Computed values

We ran vdW-DF-cx on cubic KOs2O6 [Fd-3m] and found that its spin moment of Os is 0.00 μB. When perovskite NaOsO3 is calculated with vdW-DF-cx, the spin moment of Os is 0.67 μB. In experiments on it, the ordered moment is 1 μB (perovskite, for Os). When rutile-type osmium(IV) oxide is calculated with MS2, the spin moment of Os is 0.00 μB. When RbOs2O6 beta-pyrochlore is calculated with rev-vdW-DF2, the spin moment of Os is 0.00 μB. We ran MS2 on CsOs2O6 [Fd-3m] and found that its spin moment of Os is 0.00 μB. When C14 LaOs2 is calculated with B3LYP, the spin moment of Os is 0.00 μB. When LiCa3OsO6 [R-3c] is calculated with optB88-vdW, the spin moment of Os is 1.22 μB. In experiments on it, the ordered moment is 2.2 μB (for Os, neutron powder diffraction). We ran GGA-PBEsol on ScOs2 [P63/mmc] and found that its spin moment of Os is 0.00 μB. We ran revPBE on hexagonal Laves phase YOs2 and found that its spin moment of Os is 0.00 μB.